First-principles data

Task: estimate the GGA-PBEsol result for ordered SnS0.25Se0.75 (space group P4/mmm) (using the Pb4SSe3 cell parameters) (remark: without LO-TO splitting).
Answer: highest Γ-point phonon frequency 151 cm-1

Q: What does LDA give for Sc2Hf3C4P (space group R3m)?
A: The electronic density of states near the Fermi level (within about 0.2 eV) is 0.264 states/eV per atom.

Task: estimate the GGA-PBE result for rock-salt InSe.
Answer: unit cell dimension a 5.914 Å, mass per unit volume 6.222 g/cm³ and average nearest-neighbour interatomic distance 2.957 Å
In the lab, InSe (phase not stated) shows a density of 5.55 g/cm³.

Q: What does HSE give for Ca2ZnN2 (space group I4/mmm) (using the Sr2ZnN2 cell parameters)?
A: The computed energy band gap is 1.62 eV.
Measurements on Ca2ZnN2 (I4/mmm) find an optical gap of 1.6 eV (roughly, an indirect gap, at 300 K, by diffuse reflectance, on a polycrystal).

Task: estimate the LAK result for ordered Sn0.25Si0.25Ge0.5 (space group P3m1) (33% unlike-species pairs, P3m1 ordering).
Answer: computed energy band gap 0.00 eV

Q: What does PBE+U give for Li2MgNiF7 (space group Imma)?
A: The largest local magnetic moment (spin contribution) is 2.340 Bohr magnetons.

Q: What does GGA-PBE give for HgRuP2 (space group R3m) (external pressure of 6 GPa)?
A: The computed energy band gap is 0.00 eV.

Task: estimate the SevenNet-l3i5 (machine-learned potential) result for VCoSi (space group F-43m).
Answer: longitudinal sound speed in the polycrystalline material 6.986 km s⁻¹, polycrystalline transverse sound velocity 2.691 km s⁻¹ and Debye temperature Θ_D from the average sound velocity 381.8 K

Task: estimate the GGA-PBEsol result for GeBi2S2Te2 (space group I-4m2) (external pressure of 4 GPa).
Answer: cell volume per atom 27.1 Å³/atom

Task: estimate the GGA-PBEsol result for BaFCl (space group P4/nmm) (-1% biaxial strain parallel to (100)).
Answer: computed energy band gap 5.21 eV

Q: What does PET-MAD-S 1.6 (machine-learned potential) give for rhombohedral Sb (space group R-3m)?
A: The cell volume per atom is 31.7 Å³/atom.
In experiments on it, the volume is 29.96 Å³/atom (4 K, diffraction).

Task: estimate the GGA-PBE result for Ca2TiMnO6 (space group P4/mmm) (remark: not the ground state).
Answer: DOS at E_F 0.061 states/eV per atom, spin polarization around the Fermi energy 91.16 % and largest local magnetic moment (spin contribution) 2.557 Bohr magnetons